## PdZn3 (space group C2/m)
HISS results
mean density of states in a window of roughly ±0.4 eV centred on E_F: 0.225 states/eV per atom

## MoS4V (space group C2/m), isolated sheet, 2 layers
optB88-vdW results
vacuum work function: 6.13 eV

## AuNi2Se3 (space group P-3m1), Pt(Ni) (6-fold site), 1 in 12
HSE06 results
substitution energy: -0.31 eV

## La2PtCuGe4 (space group Amm2)
PET-MAD-S 1.6 (machine-learned potential) results
enthalpy of formation: -0.82 eV atom⁻¹

## As4GeS3Y8 (space group R-3m), B(i)^×, 32-atom cell, from the pure elements
r2SCAN results
defect formation enthalpy ΔH_f: 2.67 eV

## ordered Cu3In0.5Ga0.5 (space group P-6m2), In(Cu)^× (site 2 of 2), 24-atom cell, from the pure elements
PBEsol results
defect formation enthalpy ΔH_f: 0.84 eV

## Al9CuNiPt4 (space group Cm), Va(Al)^× (site 1 of 9), 45-atom cell
r2SCAN results
average outward relaxation of the first-neighbor shell around the defect: -0.554 angstrom
largest displacement magnitude among host-lattice atoms: 2.161 angstrom

## Cd2Zn2S3Se (space group R3m), (11-20) surface, 10.0 Å film
mBEEF results
CBM depth below vacuum: 4.01 eV

## HfZrTa4 (space group F-43m), Na substituting for Hf, 1 in 4
PBEsol results
remark: doubtful
substitution energy: 2.51 eV

## iron(II) pyrophosphate (space group P21/c)
r2SCAN results
V/N: 11.0 A^3/atom
experiment: volume = 10.37 Å³/atom (296 K, diffraction)

## CdPb6S8Sn (space group P2/m), Sn(S)^× (next to 1 Cd and 5 Pb), 32-atom cell, from the pure elements
HSE06 results
remark: doubtful: it includes the strain energy of another functional's geometry
defect formation enthalpy ΔH_f: 3.22 eV

## Mo2S3Se3Ti (space group Cm), isolated sheet, 2 layers
r2SCAN+D3(BJ) results
remark: doubtful
CBM depth below vacuum: 5.75 eV